First-principles data

Ta4NbVC2N4 (P3m1, trigonal) was studied in MACE-MPA-0 (machine-learned potential), where its shear modulus (Hill average) equals 110.9 GPa, its Young's modulus (Hill average) equals 298.4 GPa, its elastic constant C11 equals 552.1 GPa, its elastic constant C12 equals 241.9 GPa, its elastic constant C13 equals 182.8 GPa and its elastic constant C33 equals 565.2 GPa.
FeCo8Se4S4 (I4/mmm) was studied in PET-OMat-S (machine-learned potential), where its shear modulus (Hill average) equals 47.31 GPa, its Young's modulus (Hill average) equals 125.6 GPa, its highest zone-centre vibration of the computed cell equals 413.9 cm⁻¹, its Poisson's ratio (Hill average) equals 0.327, its longitudinal speed of sound in a polycrystal equals 5.416 km/s and its transverse speed of sound in a polycrystal equals 2.745 km/s.
body-centered cubic Sr was studied in PET-OMAD-S (machine-learned potential), where its shear modulus (Hill average) equals 8.05 GPa, its Young's modulus (Hill average) equals 19.63 GPa, its elastic constant C11 equals 15.67 GPa, its elastic constant C12 equals 9.59 GPa, its elastic constant C44 equals 15.09 GPa and its Poisson's ratio (Hill average) equals 0.218. Experimentally, Sr (Fm-3m) has a shear modulus of 6.08 GPa and a Young's modulus of 15.69 GPa (polycrystal, 298 K). Experimentally, Sr (fcc, Fm-3m) has a Poisson's ratio of 0.28 (polycrystal, derived from measured elastic moduli).
AgInAsCl (P3m1, trigonal) was studied in MACE-MPA-0 (machine-learned potential), where its shear modulus (Hill average) equals 11.01 GPa, its Young's modulus (Hill average) equals 30.04 GPa, its elastic constant C11 equals 51.77 GPa, its elastic constant C12 equals 26.60 GPa, its elastic constant C13 equals 26.30 GPa and its elastic constant C33 equals 73.38 GPa.
Within SevenNet-0 (machine-learned potential), Ti5CN4 (Immm) is found to have a shear modulus (Hill average) of 153.2 GPa, a Young's modulus (Hill average) of 389.9 GPa, a Poisson's ratio (Hill average) of 0.272, a longitudinal speed of sound in a polycrystal of 9.653 km/s, a transverse speed of sound in a polycrystal of 5.400 km/s and an elastic Debye temperature of 838.8 K. Experiment gives Ti5CN4 (alloy, Fm-3m) a Young's modulus of 451 GPa (298 K, sound velocity) and a Poisson's ratio of 0.212 (298 K, sound velocity).
Within DFT-PBEsol, ordered Mg0.2Zn0.8S (I-4, tetragonal) is found to have a shear modulus (Hill average) of 29.75 GPa, a Young's modulus (Hill average) of 78.75 GPa, an elastic constant C11 of 106.7 GPa, an elastic constant C12 of 53.82 GPa and an elastic constant C13 of 62.48 GPa.
MgZnGe2O6 (R3, rhombohedral) was studied in rigid-ion Morse (force field), where its shear modulus (Hill average) equals 89.64 GPa, its Young's modulus (Hill average) equals 232.3 GPa, its elastic constant C11 equals 383.3 GPa, its elastic constant C12 equals 147.9 GPa, its elastic constant C13 equals 88.76 GPa and its elastic constant C33 equals 308.9 GPa.
Within PET-OMat-S (machine-learned potential), the titanium aluminum arsenide TiAlAs (Fdd2, orthorhombic) is found to have a shear modulus (Hill average) of 72.84 GPa, a Young's modulus (Hill average) of 178.6 GPa, a Poisson's ratio (Hill average) of 0.226, a longitudinal speed of sound in a polycrystal of 6.302 km/s, a transverse speed of sound in a polycrystal of 3.749 km/s and an elastic Debye temperature of 490.4 K.
SbNbN2Cl2 (R3m, rhombohedral) was studied in SevenNet-0+D3(BJ) (machine-learned potential), where its shear modulus (Hill average) equals 9.32 GPa, its Young's modulus (Hill average) equals 26.14 GPa, its elastic constant C11 equals 68.29 GPa, its elastic constant C12 equals 59.31 GPa, its elastic constant C13 equals 29.60 GPa and its elastic constant C33 equals 49.04 GPa.
Within MACE-MPA-0 (machine-learned potential), Ga4Al2P3SbAs2 (Cm, monoclinic) is found to have a shear modulus (Hill average) of 35.96 GPa, a Young's modulus (Hill average) of 92.89 GPa, a highest zone-centre vibration of the computed cell of 388.1 cm⁻¹, an energy of mixing from Ga4Al2P3As3 and Ga4Al2P3Sb3 in the Cm structure of 2.428 meV/atom, a Poisson's ratio (Hill average) of 0.292 and a Vickers hardness (empirical estimate) of 5.430 GPa.
ordered Al0.75In0.25P (P-43m, cubic) was studied in WC, where its shear modulus (Hill average) equals 41.28 GPa, its Young's modulus (Hill average) equals 105.6 GPa, its energy of mixing from AlP and InP in the F-43m structure equals 8.908 meV/atom, its Poisson's ratio (Hill average) equals 0.279, its Vickers hardness (empirical estimate) equals 6.233 GPa and its longitudinal speed of sound in a polycrystal equals 6.664 km/s.
Mg3ZnSSeTe2 (Pm, monoclinic) was studied in PET-OMat-S (machine-learned potential), where its shear modulus (Hill average) equals 15.94 GPa, its Young's modulus (Hill average) equals 42.42 GPa, its highest zone-centre vibration of the computed cell equals 318.1 cm⁻¹, its energy of mixing from Mg4SSeTe2 and Zn4SSeTe2 in the Pm structure equals 28.36 meV/atom, its Poisson's ratio (Hill average) equals 0.330 and its longitudinal speed of sound in a polycrystal equals 4.133 km/s.
Within PET-MAD-S 1.6+D3(BJ) (machine-learned potential), ordered Sb2Se1.5S1.5 (C2/m, monoclinic) is found to have a shear modulus (Hill average) of 19.98 GPa, a Young's modulus (Hill average) of 50.59 GPa, a highest zone-centre vibration of the computed cell of 262.2 cm⁻¹ and a Poisson's ratio (Hill average) of 0.266.
Within PET-OMat-S (machine-learned potential), InGaB6Sb8 (Amm2) is found to have a shear modulus (Hill average) of 46.56 GPa, a Young's modulus (Hill average) of 115.8 GPa, a highest zone-centre vibration of the computed cell of 571.5 cm⁻¹, an energy of mixing from InB3Sb4 and GaB3Sb4 in the Pmm2 structure of 7.066 meV/atom, a Poisson's ratio (Hill average) of 0.243 and a Vickers hardness (empirical estimate) of 7.030 GPa.
Cd3Zn2S2Se3 (Cm, monoclinic) was studied in Stillinger-Weber (force field), where its shear modulus (Hill average) equals 34.99 GPa and its Young's modulus (Hill average) equals 89.03 GPa.
intermetallic SrLi3 (Fm-3m, cubic) was studied in PET-OMAD-S (machine-learned potential), where its shear modulus (Hill average) equals 1.14 GPa, its Young's modulus (Hill average) equals 3.32 GPa, its highest zone-centre vibration of the computed cell equals 250.8 cm⁻¹, its Poisson's ratio (Hill average) equals 0.456, its longitudinal speed of sound in a polycrystal equals 3.011 km/s and its transverse speed of sound in a polycrystal equals 0.859 km/s.
intermetallic TiMoFe2 (P4/mmm, tetragonal) was studied in PET-OMat-S (machine-learned potential), where its shear modulus (Hill average) equals 86.86 GPa, its Young's modulus (Hill average) equals 227.1 GPa, its elastic constant C11 equals 302.2 GPa, its elastic constant C12 equals 99.65 GPa, its elastic constant C13 equals 166.8 GPa and its elastic constant C33 equals 313.5 GPa.
Within DFT-PBEsol, the gallium tin oxide Ga4SnO8 (C2/m, monoclinic) is found to have a shear modulus (Hill average) of 67.32 GPa, a Young's modulus (Hill average) of 176.2 GPa and a Poisson's ratio (Hill average) of 0.309.
Within PET-MAD-S 1.6 (machine-learned potential), In2Al3As4Sb (R3m, rhombohedral) is found to have a shear modulus (Hill average) of 29.85 GPa, a Young's modulus (Hill average) of 76.67 GPa, an elastic constant C11 of 104.1 GPa, an elastic constant C12 of 39.77 GPa, an elastic constant C13 of 32.53 GPa and an elastic constant C33 of 115.7 GPa.
Within PET-OMAD-S (machine-learned potential), the lanthanum yttrium selenide LaY2Se3 (Immm, orthorhombic) is found to have a shear modulus (Hill average) of 24.82 GPa, a Young's modulus (Hill average) of 67.05 GPa, a highest zone-centre vibration of the computed cell of 212.2 cm⁻¹, an energy of mixing from LaSe and YSe in the Fm-3m structure of 13.20 meV/atom, a Poisson's ratio (Hill average) of 0.350 and a longitudinal speed of sound in a polycrystal of 4.142 km/s.
Within PET-OMAD-S (machine-learned potential), the yttrium scandium indium nitride YSc2In2N5 (R-3m, rhombohedral) is found to have a shear modulus (Hill average) of 110.6 GPa, a Young's modulus (Hill average) of 274.9 GPa, an elastic constant C11 of 339.9 GPa, an elastic constant C12 of 106.6 GPa, an elastic constant C13 of 92.90 GPa and an elastic constant C33 of 339.3 GPa.
Within SevenNet-0 (machine-learned potential), TaMoN2 (P-3m1) is found to have a shear modulus (Hill average) of 134.1 GPa, a Young's modulus (Hill average) of 358.5 GPa, an elastic constant C11 of 552.3 GPa, an elastic constant C12 of 291.4 GPa, an elastic constant C13 of 201.4 GPa and an elastic constant C33 of 810.7 GPa.
the cesium strontium chloride CsSrCl3 (Cmcm, orthorhombic) was studied in DFT-PBE, where its shear modulus (Hill average) equals 7.52 GPa, its Young's modulus (Hill average) equals 19.68 GPa, its Poisson's ratio (Hill average) equals 0.308, its longitudinal speed of sound in a polycrystal equals 2.985 km/s, its transverse speed of sound in a polycrystal equals 1.571 km/s and its elastic Debye temperature equals 159.0 K.
Within PET-MAD-S 1.6 (machine-learned potential), Bi3SbSeTe5 (Cm, monoclinic) is found to have a shear modulus (Hill average) of 14.23 GPa, a Young's modulus (Hill average) of 35.93 GPa, a Poisson's ratio (Hill average) of 0.263, a longitudinal speed of sound in a polycrystal of 2.508 km/s, a transverse speed of sound in a polycrystal of 1.423 km/s and an elastic Debye temperature of 144.5 K.